* MgCdO2 (P3m1): DFT (PBEsol) C33 185.2 GPa, C44 25.01 GPa, Hill-averaged Poisson ratio 0.377, longitudinal sound speed in the polycrystalline material 5.390 km/s, transverse acoustic velocity vT in polycrystalline form 2.393 km/s, elastic-constant Debye temperature TD 333.9 K
* TaNb2VC3 (R3m): MACE-MPA-0 (machine-learned potential) (remark: without LO-TO splitting) highest-frequency Γ mode without LO–TO splitting 630 cm⁻¹
* Li2TaNbO6 (R-3), uniaxially strained by +1.5% along [11-20]: DFT (PBE) strain energy per atom 1.473 meV atom⁻¹, axial stress under uniaxial loading (tensile positive) 3.201 GPa
* Cs2Ni3P2I2 (Fmm2), pressurized to 1 GPa: DFT-LDA (remark: doubtful) me* 0.71 m_e
* Ge2Ga2Te5 (P-3m1), ε_biax = +2.4% in the (0001) plane: rVV10 mean in-plane stress (negative in compression) 1.291 GPa
* Mg3Bi2S2Cl8 (C2/m): PET-OMAD-S+D3(BJ) (machine-learned potential) heat of formation -1.29 eV per atom
* Sn2PbSi (R3m): DFT (PBEsol) volume 32.1 A^3/atom
* TiHf2NbSe8 (Cmm2): MACE-MPA-0 (machine-learned potential) heat of formation -0.98 eV per atom
* face-centered cubic W: r2SCAN meta-GGA D(E) averaged from about 0.2 eV below to about 0.2 eV above EF 1.242 states/eV per atom, mean Fermi speed 4.748 10⁵ m/s
* shandite-type Ni3Sn2S2 (R-3m): PET-MAD-S 1.6 (machine-learned potential) volume 16.4 A^3/atom [measured: volume 16.19 Å³/atom (diffraction)]
* Pb3Sn2ZnS6 (P4mm), at 0.5 GPa: rSCAN theoretical lowest direct bandgap 0.400 eV
* MoP (P63/mmc), NiAs-type before relaxation: DFT (PBEsol) heat of formation -0.71 eV per atom
* Tl2NiZrTe4 (I-42m): DFT (PBEsol) heat of formation -0.27 eV per atom
* Sc4AlN5 (R-3m): DFT (PBE) (remark: doubtful: it includes the strain energy of another functional's geometry) heat of formation -1.72 eV per atom
* Ta2Nb4C3 (P-3m1), uniaxially strained by +1.5% along [1-100]: LAK (remark: doubtful) D(E) averaged from about 0.2 eV below to about 0.2 eV above EF 0.250 states/eV per atom
* InAlN2 (R3m): PET-OMat-S (machine-learned potential) min. optical phonon freq. at Γ (imag. as negative) 144.8 cm⁻¹